DFT results

Crystal	Space group	System	Method	Remark	Maximum local spin moment [μ_B]	measured
γ-HMnO₂	P2₁/c	-	PBE+U	not the ground state	3.877	-
Cd₄Mn₂S₃Se₃	P3m1	with the lattice vectors of Cd₄Zn₂S₃Se₃	PBEsol0	-	4.497	-
InSbNi2O6	R3	-1% biaxial strain in the (0001) plane	r2SCAN	-	1.595	unstrained InSbNi2O6 (trigonal corundum-related Ni3TeO6 type, R3): ordered moment = 1.89 μB (for Ni, 1.7 K, neutron powder diffraction)
K₂Co₃Ge₅O₁₄	P-1	-	PBE+U	-	2.720	-
Cs4CuVF8	I4/mcm	-	r2SCAN	-	2.580	-
manganese zirconium titanium oxide (Mn₂ZrTiO₆)	R3	uniaxially strained by +1% along [1-100]	PBE+U	-	4.532	-
zirconium vanadium sulfide (ZrVS₄)	P-6m2	with the lattice vectors of ZrMoS₄	r2SCAN	-	1.130	-
Mn-Ag-Ni compound Mn₂Ag₃Ni₃	P-4m2	-	PBE	-	3.898	-